Computed values

Y2CoWO6 (space group R-3) by r2SCAN-L => net magnetic moment 0.30 μB per atom
Sr2NiO4 (space group I4/mmm), spins alternating (110) planes by PBEsol => net magnetic moment 0.00 μB per atom
CrFeIr2 (space group Pmmm) by AM05 (remark: doubtful: it relaxed to a cell whose proportions differ from the given one's by over 8%) => net magnetic moment 0.49 μB per atom
L10 CoPt, -2.25% isotropic strain within the (001) plane by r2SCAN => net magnetic moment 1.18 μB per atom [expt.: unstrained CoPt (P4/mmm): net moment 1.2 μB/atom]
CoPdPt (space group Imm2) by OFR2 => net magnetic moment 0.89 μB per atom
Fe<sub>3</sub>Pd<sub>2</sub>Ni (space group C2/m), at 9 GPa by r2SCAN => net magnetic moment 1.69 μB per atom
Ti5Cu6Al (space group Immm), +1.6% biaxial strain in the (010) plane by HSE06 => net magnetic moment 0.42 μB per atom
ErNiAs (space group F-43m) by r2SCAN => net magnetic moment 1.00 μB per atom